Computed values

At the PBE0 level, Mg3Sb2 (space group P-3m1) shows a volume per atom of 26.1 A^3/atom. In the lab, it shows a volume of 26.18 Å³/atom (diffraction). At the vdW-DF2 level, Th$_{2}$S$_{3}$ (space group Pnma, orthorhombic) shows a net magnetization of 0.00 μ_B/atom. According to r²SCAN+U, Reuss's bound, as under hydrostatic pressure, szomolnokite (FeSO$_{4}$·H$_{2}$O) has a bulk modulus K of 47 GPa. Measurements on it find a bulk modulus of 45 GPa (high-pressure diffraction). According to r²SCAN+D4, LiTi$_{2}$O$_{4}$ spinel (remark: the same as without the splitting, since it is a metal in r²SCAN+D4) has a highest zone-centre mode frequency (LO/TO splitting included) of 642 cm-1.